cubic ordered Sn0.25Si0.75C (P-43m), +0.5% [111] uniaxial strain by DFT-PBE → computed smallest direct gap 1.775 eV
orthorhombic ordered In0.5Ga0.5P0.5As0.5 (Pmm2), ε_biax = +1.5% in the (001) plane, all other strains zero by DFT (LDA) → computed smallest direct gap 0.153 eV
rhombohedral In3YO6 (R3) by DFT-PBEsol → computed smallest direct gap 2.072 eV
cubic ordered PbSe0.75S0.25 (Pm-3m) by GW (G₀W₀@PBEsol) → computed smallest direct gap 0.582 eV
monoclinic AlGaO3 (Cm), P = 5 GPa by PBE0@PBE → computed smallest direct gap 5.802 eV [expt.: AlGaO3 (alloy, R-3c): band gap 6.45 eV (film, XPS energy-loss onset)]
rhombohedral GaInO3 (R3c), -0.8% (11-20) biaxial strain by HSE06@PBE → computed smallest direct gap 3.419 eV [expt.: unstrained GaInO3 (β-Ga2O3 type, C2/m): band gap 3.3 eV (approximate)]
rhombohedral ZnBeS2 (R3m), +3% (0001) biaxial strain by GW (G₀W₀@PBE) → computed smallest direct gap 4.554 eV
monoclinic ordered Cd2P3I0.5Cl0.5 (C2), +1.6% (010) biaxial strain by GLLB-SC → computed smallest direct gap 2.384 eV
SrAl2HfO6 (R32) by DFT (LDA) → computed smallest direct gap 3.760 eV
Pb2HfTiO6 (P4mm), +2% biaxial strain in the (001) plane by DFT-PBEsol → computed smallest direct gap 2.623 eV
2H-aluminum nitride, ε_biax = +1.5% in the (0001) plane, all other strains zero by HSE03 → computed smallest direct gap 4.937 eV [expt.: unstrained AlN (wurtzite, P63mc): band gap 6.2 eV (300 K, direct)]
hexagonal AlIn2ScO6 (P-6m2) by HSEsol → computed smallest direct gap 3.787 eV